Calculated properties

formula; space group; observed; theory; average volume per atom [Å³ per atom]
rhombohedral K₄Y₃MnS₈; #166; -; r2SCAN+rVV10; 24
TiFeIrGe; F-43m; -; r2SCAN meta-GGA; 14
orthorhombic MgAg₆Zn₅; #65; -; r2SCAN meta-GGA; 16
triclinic Na₃CaB₅O₁₀; #2; -; r2SCAN meta-GGA; 12
orthorhombic LaAg₃Al₂; #65; LaAg3Al2 (P6/mmm): volume 20.21 Å³/atom (diffraction); r2SCAN meta-GGA; 20
monoclinic IrBrCl₆; #15; -; r2SCAN+rVV10; 26
hexagonal SrPt₃ZnB; #191; -; r2SCAN meta-GGA; 16
hexagonal HfZr₂B₆; #191; -; r2SCAN meta-GGA; 10